Simulation summary

formula	symmetry	lab value	method	remark	calculated band gap [eV]
Sr2CaMg5	I4/mmm	-	r²SCAN	-	0.0
LiCa2InO4	P2/m	-	HSE	-	4.3
C6H6MnN4S2	P2_1/c	-	HSE	-	4.5
LuCuS2	Pnma	-	HSE	-	2.7
FrAsSe3	P2_1	-	r2SCAN+rVV10	-	1.6
CCl3F	Pbca	-	HSE	-	6.3
ZnH2Se2O8	P21/c	-	r²SCAN	-	3.8
Ba2PdPt3Bi4	P-4m2	-	r2SCAN+rVV10	-	0.0
Dy2Cu(SO4)2(TeO3)2	P-1	-	HSE	4f levels left out	4.3
La(SeO4)F	C2/m	-	HSE	-	6.4
Tl2MnV2Se6	C2/m	-	r2SCAN+rVV10	-	0.0
BiF5	C2/c	-	HSE	-	4.2
Ag2MgGeS4	Pmn2_1	-	HSE	-	2.2
Ba2HfZrN4	P4mm	-	HSE	-	2.2
Fr2TlZrOF5	I4mm	-	HSE	-	5.2
La2MnCo3As4	P-4m2	-	r²SCAN	-	0.0
SrBi2Al2O7	R32	-	HSE	-	4.6
Mg(VO)2(PO4)2·4H2O	I4/m	-	HSE	-	3.9
CaV2(P2O7)2	P-1	-	r2SCAN+U	-	1.5
SrCrF4	I4/mcm	-	GW (G0W0@r2SCAN)	-	5.5
LaGaV2O8	P-3m1	-	HSE	-	4.9
AuSn4Te2Se	P2/m	-	r2SCAN+rVV10	-	0.0
WMo2Fe	Cmm2	-	r²SCAN	-	0.0
NbO2F	P-1	NbO2F (alloy, Pm-3m): band gap = 3.29 eV (UV-vis diffuse reflectance)	r²SCAN	-	1.8
CuPuBr6	C2/m	-	HSE	-	1.8
CoPtP	F-43m	-	HSE	-	0.0
Sr2LaPaP4	P2/m	-	HSE	-	0.7
NbFe4Ru	F-43m	-	r²SCAN	-	0.0
Sc2TaN3	Pnma	-	HSE	-	0.0
BaGaH5	P2_1	-	HSE	-	4.2
NaIn2AlF6	Fm-3m	-	HSE	-	4.1
CaCu5P2	Immm	-	r²SCAN	-	0.0